Within HSE06, a (111)-oriented surface of Ge (H-terminated 16.6 Å slab) is found to have a computed VBM–CBM gap of 0.84 eV.

MoSeS [Pm] was studied in GLLB-SC, where its computed VBM–CBM gap equals 1.10 eV. Experiment gives MoSeS (Janus 1H monolayer, P3m1) an optical gap of 1.75 eV (monolayer, 77 K, photoluminescence).

Within PBE, a (100)-oriented surface of Li$_{2}$CN$_{2}$ [I4/mmm] (thickness t = 5.6 Å) is found to have a computed VBM–CBM gap of 3.34 eV.

Within HSE06@PBE, Bi2SSeTe [R3m] is found to have a computed VBM–CBM gap of 0.33 eV.

Within PBE, a (010)-oriented surface of TiSiO$_{4}$ [Cmmm] (thickness t = 12.7 Å) is found to have a computed VBM–CBM gap of 1.15 eV.

A sheet of GaS [P63mc] (2 layers) was studied in PBE0@PBE, where its computed VBM–CBM gap equals 3.48 eV. Experimentally, GaS (hexagonal layered, P63/mmc) has an optical gap of 3.02 eV (few layers, film, 2 layers, UV-visible absorption spectroscopy).

A (010) film of PtCoSi$_{2}$ (thickness: approx. 12 Å, indexing: ordered cell) was studied in vdW-DF-cx, where its computed VBM–CBM gap equals 0.00 eV.

Within HSE06, NbCl$_{4}$ [C2/m] is found to have a computed VBM–CBM gap of 2.04 eV.